How well do first-principles methods describe RbNdO2 (R-3m)?

Lattice constant c: calculated: PBEsol 19.37 Å | experiment: 19.58 Å (diffraction)
Volume: calculated: PBEsol 17.93 Å³/atom; r2SCAN 18.88 Å³/atom; MS-B86bl 19.17 Å³/atom; SevenNet-l3i5 (machine-learned potential) 19.28 Å³/atom; mBEEF 18.82 Å³/atom; MACE-MPA-0 (machine-learned potential) 19.45 Å³/atom | experiment: 18.70 Å³/atom (diffraction)
Lattice constant a: calculated: PBEsol 3.581 Å | experiment: 3.638 Å (diffraction)